First-principles data

InGaPAs (Pmm2) was studied in DFT (r2SCAN), where its theoretical direct gap Eg,dir equals 0.726 eV.
HfTa₂MoC₄ (R3m) was studied in WC (remark: doubtful: it includes the strain energy of another functional's geometry), where its enthalpy of formation equals -0.60 eV atom⁻¹.
Within non-SCC DFTB (tight binding), rock-salt SiC (Fm-3m) is found to have an energy relative to the R3m phase of 897.0 meV atom⁻¹.
Hf₂Ti₂VN₅ (I4/mmm) was studied in DFT (PBEsol), where its electronic DOS in a window of about ±0.2 eV centered on the Fermi energy equals 0.482 states/eV per atom.
Pb₅C₄Ge (R3m) was studied in LAK (remark: doubtful: it includes the strain energy of another functional's geometry), where its enthalpy of formation equals 1.35 eV atom⁻¹.
Within PET-OMat-S (machine-learned potential), Ge₄SSe₂Te (Cm) is found to have a K0 of 32 GPa.
GaP (+4.5% [110]/[001] shear strain) was studied in DFT (PBEsol) (remark: without LO-TO splitting), where its highest-frequency Γ mode without LO–TO splitting equals 364 1/cm. When unstrained GaP (zinc blende, F-43m) is measured, the highest zone-centre phonon is 367.3 cm⁻¹ (300 K, Raman scattering).
Na₂ZnSi₂O₆ (Fdd2) (+2.25% uniaxial deformation along [010], cell otherwise fixed) was studied in DFT (PBE), where its average nearest-neighbor distance equals 1.790 angstrom, its minimum first-shell coordination distance d_min of Zn equals 1.967 angstrom and its longest Zn bond length in the first coordination shell equals 1.997 angstrom.